Calculated properties

Calculations on monoclinic Hf₂S₂Se₄Zr (C2) with rVV10 yield a volume of 25.0 Å³ per atom.

With AM05, we obtain for cubic CrGaRu₂ (Fm3̄m) a volume of 12.9 Å³ per atom.

Calculations on Cu2ZnSiSeSTe2 (Cm) with LDA yield a volume of 21.8 Å³ per atom.

Calculations on tetragonal AgBiSr (I4₁md) with PBEsol yield a volume of 30.4 Å³ per atom. Experimentally, AgBiSr (P63/mmc) has a volume of 29.10 Å³/atom (diffraction).

Calculations on LaY3Sb2Se2 (Pm) with HSE06 yield a volume of 27.8 Å³ per atom.

Calculations on orthorhombic AlIn₃Sb₄ (Pmm2) with r2SCAN yield a volume of 33.6 Å³ per atom.

With LDA+SOC, we obtain for orthorhombic HgMgS₂ (Pmn2₁) a volume of 23.0 Å³ per atom.

With vdW-DF3-opt1, we obtain for zincblende InSb a volume of 34.9 Å³ per atom. Experiment gives it a volume of 34.12 Å³/atom (diffraction).